DFT results

1T-SnSe<sub>2</sub> was studied in r²SCAN+rVV10, where its atomic volume equals 26.4 Å³/atom. Measurements on it find a volume of 25.74 Å³/atom (diffraction).

Within SevenNet-l3i5 (machine-learned potential), LaCo<sub>2</sub>As<sub>2</sub> in I4/mmm is found to have an atomic volume of 17.4 Å³/atom. As measured, it has a volume of 17.21 Å³/atom (298 K, diffraction).

Within DFT (LDA), AsB<sub>3</sub>O<sub>6</sub> in C2 (ε_[001] = +1%, uniaxial) is found to have an atomic volume of 10.4 Å³/atom.

InVO<sub>3</sub> in R3c was studied in PET-OMat-S (machine-learned potential), where its atomic volume equals 11.9 Å³/atom.

Sr2CrSO6 in I4/m was studied in PBE+U, where its atomic volume equals 11.6 Å³/atom.

Within DFT-r2SCAN, Zn<sub>3</sub>P<sub>2</sub> in Pn-3m is found to have an atomic volume of 18.0 Å³/atom. When Zn3P2 (P42/nmc) is measured, the volume is 18.59 Å³/atom (diffraction).

Within PW91, fluorite-type CoSi2 in Fm-3m is found to have an atomic volume of 13.0 Å³/atom. When it is measured, the volume is 12.87 Å³/atom (diffraction).

Within PET-OMat-S (machine-learned potential), NiCr<sub>2</sub>Se<sub>4</sub> in Fd-3m is found to have an atomic volume of 19.5 Å³/atom.

Within r²SCAN+rVV10+SOC, ordered CdSe<sub>0.5</sub>Te<sub>0.5</sub> in R3m is found to have an atomic volume of 31.4 Å³/atom.

ordered In<sub>0.25</sub>Ga<sub>0.25</sub>Al<sub>0.5</sub>N in P-42m (at a pressure of 2.5 GPa) was studied in DFT-PBE, where its atomic volume equals 12.0 Å³/atom.

Within AM05, CdSnO<sub>3</sub> in Pnma is found to have an atomic volume of 12.2 Å³/atom.

Within DFT-PBE, RuRhAl2 in P2/m (P2/m order) is found to have an atomic volume of 13.6 Å³/atom.

Co2PtPd in Pmmm was studied in SevenNet-0 (machine-learned potential), where its atomic volume equals 13.5 Å³/atom.

Within PET-MAD-S 1.6+D3(BJ) (machine-learned potential), LiBiSn<sub>2</sub>O<sub>6</sub> in R3 (at a pressure of 8 GPa) is found to have an atomic volume of 11.7 Å³/atom.

ordered Ge<sub>0.5</sub>Si<sub>0.5</sub>O<sub>2</sub> in P2<sub>1</sub>/c (ε_[001] = -1.5%, uniaxial) was studied in DFT-PBEsol, where its atomic volume equals 8.6 Å³/atom.

Cu in Fm-3m was studied in DFT (LDA), where its atomic volume equals 10.9 Å³/atom. Experimentally, it has a volume of 11.60 Å³/atom (diffraction).

Within DFT-PBEsol, B2 RuAl is found to have an atomic volume of 13.2 Å³/atom. In the lab, RuAl (Pm-3m) shows a volume of 13.39 Å³/atom (diffraction).

InNbO2 in R-3m was studied in DFT-PBEsol, where its atomic volume equals 14.3 Å³/atom.

Cd3SSeTe in P1 (Cm order with 71% unlike pairs) was studied in DFT-PBE, where its atomic volume equals 30.5 Å³/atom.

Within DFT-PBE, rock-salt SnTe in Fm-3m is found to have an atomic volume of 32.7 Å³/atom. Experimentally, it has a volume of 31.55 Å³/atom (diffraction).

MgGePb<sub>2</sub>N<sub>4</sub> in I-4 was studied in DFT (LDA), where its atomic volume equals 14.8 Å³/atom.

Within PET-OMat-S (machine-learned potential), Cu3Au-type Ni<sub>3</sub>Mn is found to have an atomic volume of 11.2 Å³/atom. Experimentally, it has a volume of 11.60 Å³/atom (diffraction).

AgCuMn<sub>2</sub>Sb<sub>2</sub> in P-4m2 was studied in MACE-MPA-0 (machine-learned potential), where its atomic volume equals 18.7 Å³/atom.

Within DFT (LDA), ZrSiTe in P4/nmm ((100) in-plane biaxial strain of -0.5%) is found to have an atomic volume of 19.9 Å³/atom. Experimentally, unstrained ZrSiTe (P4/nmm) has a volume of 21.58 Å³/atom (diffraction).

WSe<sub>3</sub> in P4/nmm was studied in DFT-r2SCAN, where its atomic volume equals 35.0 Å³/atom.

Within DFT-PBE, GeC<sub>2</sub>O<sub>6</sub> in C222 is found to have an atomic volume of 10.7 Å³/atom.

Cs<sub>2</sub>PbGeI<sub>6</sub> in P4/mmm (at a pressure of 1.5 GPa) was studied in PBE+D3, where its atomic volume equals 44.6 Å³/atom.

Ta<sub>4</sub>NbVC<sub>4</sub> in C2/m was studied in MS2, where its atomic volume equals 12.2 Å³/atom.

CaCdI4 in P2/m was studied in PBE+D4, where its atomic volume equals 37.3 Å³/atom.

Within revPBE+D3(BJ), Al3PAs2 in P3m1 is found to have an atomic volume of 21.4 Å³/atom.

Within DFT-PBEsol, ordered Sn<sub>2.5</sub>Ge<sub>0.5</sub>C<sub>2</sub> in Imm2 is found to have an atomic volume of 17.9 Å³/atom.

Cd<sub>2</sub>PI in R3m ((0001) in-plane biaxial strain of -1%) was studied in PBE+D3, where its atomic volume equals 31.0 Å³/atom.